GGA-PBEsol run on ScNb3Zr2 (P-62m) finished: cell volume per atom = 19.9 Å³/atom
HISS run on PtAl₂ (I4/mcm) finished: cell volume per atom = 16.0 Å³/atom; vs experiment: PtAl2 (Fm-3m): volume = 17.20 Å³/atom (diffraction)
LDA run on Zn₃Pb₂S₂Se₃ (R3m) finished: cell volume per atom = 26.0 Å³/atom
mBEEF run on Pd₄CdSc (F-43m) finished: cell volume per atom = 16.8 Å³/atom
r²SCAN run on SnAlSeS (Ima2) finished: cell volume per atom = 25.2 Å³/atom
LDA run on MgCa₂O₃ (Immm) finished: cell volume per atom = 11.8 Å³/atom
HSE run on GaB₃Sb₄ (Pmm2) finished: cell volume per atom = 20.3 Å³/atom
Stillinger-Weber (force field) run on ZnHg₂Cd₂Se₅ (Cm), +1.5% isotropic strain within the (001) plane finished: cell volume per atom = 27.2 Å³/atom
MACE-MPA-0 (machine-learned potential) run on dhcp palladium (P6₃/mmc), uniaxially strained by +0.8% along [11-20] finished: cell volume per atom = 15.6 Å³/atom; vs experiment: unstrained Pd (Fm-3m): volume = 14.71 Å³/atom (diffraction)
PET-OMAD-S (machine-learned potential) run on Ti6InSn (Pm-3) finished: cell volume per atom = 17.3 Å³/atom
HISS run on Pb₂AlLaMg (P3m1) finished: cell volume per atom = 29.0 Å³/atom
r²SCAN run on γ-magnesium orthogermanate, uniaxially strained by +2.4% along [001] finished: cell volume per atom = 10.1 Å³/atom; vs experiment: unstrained Mg2GeO4 (Fd-3m): volume = 10.01 Å³/atom (diffraction)